Simulation summary

- Ag2ScGaSe4 (space group I-4): PET-MAD-S 1.6 (machine-learned potential) (remark: without LO-TO splitting) maximum zone-center phonon frequency (no LO-TO splitting) 268 cm^-1
- cubic BaCd2 (space group Fd-3m): SevenNet-0 (machine-learned potential) (remark: without LO-TO splitting) maximum zone-center phonon frequency (no LO-TO splitting) 90 cm^-1
- trigonal MgSnSeO6 (space group P312): r²SCAN (remark: without LO-TO splitting) maximum zone-center phonon frequency (no LO-TO splitting) 675 cm^-1
- tetragonal AlBP2 (space group P-4m2), cell parameters taken from AlBAs2: PET-OMat-S (machine-learned potential) (remark: without LO-TO splitting) maximum zone-center phonon frequency (no LO-TO splitting) 613 cm^-1
- CdHgZn2Se4 (space group P3m1), at 2 GPa: r²SCAN (remark: without LO-TO splitting) maximum zone-center phonon frequency (no LO-TO splitting) 236 cm^-1
- monoclinic Ga2AlP2As (space group Cm): GGA-PBEsol (remark: without LO-TO splitting) maximum zone-center phonon frequency (no LO-TO splitting) 431 cm^-1
- tetragonal NaCuInGaTe4 (space group I-4): r²SCAN (remark: without LO-TO splitting) maximum zone-center phonon frequency (no LO-TO splitting) 200 cm^-1
- orthorhombic Ti3VC2N2 (space group Cmmm): GGA-PBEsol (remark: without LO-TO splitting) maximum zone-center phonon frequency (no LO-TO splitting) 712 cm^-1
- rhombohedral Hg2Zn3Se4Te (space group R3m), pressure: 2 GPa: Stillinger-Weber (force field) (remark: without LO-TO splitting) maximum zone-center phonon frequency (no LO-TO splitting) 327 cm^-1
- monoclinic GeSi3 (space group P2/m), under biaxial strain of -1.5% in the (010) plane, other dimensions fixed: Tersoff (force field) (remark: without LO-TO splitting) maximum zone-center phonon frequency (no LO-TO splitting) 553 cm^-1 [measured: Si0.75Ge0.25 (diamond-type random alloy, Fd-3m): highest zone-centre phonon = 502 cm⁻¹ (film, 300 K, Raman scattering)]
- rhombohedral PbZnS2 (space group R-3m): PET-OMat-S (machine-learned potential) (remark: without LO-TO splitting) maximum zone-center phonon frequency (no LO-TO splitting) 254 cm^-1
- orthorhombic PdS2F (space group C222_1): r²SCAN (remark: without LO-TO splitting) maximum zone-center phonon frequency (no LO-TO splitting) 604 cm^-1
- ZnCrF6 (space group R-3): MACE-MPA-0 (machine-learned potential) (remark: without LO-TO splitting) maximum zone-center phonon frequency (no LO-TO splitting) 567 cm^-1
- triclinic MgZn3Sn4As8 (space group P1): GGA-PBEsol (remark: without LO-TO splitting) maximum zone-center phonon frequency (no LO-TO splitting) 301 cm^-1
- monoclinic Cs4AuHCl2 (space group P2/m), +0.5% strain applied along the [010] axis: PET-MAD-S 1.6 (machine-learned potential) (remark: without LO-TO splitting) maximum zone-center phonon frequency (no LO-TO splitting) 429 cm^-1
- cubic RbTaF6 (space group Fm-3m): r2SCAN+D3(BJ)-ATM (remark: without LO-TO splitting) maximum zone-center phonon frequency (no LO-TO splitting) 695 cm^-1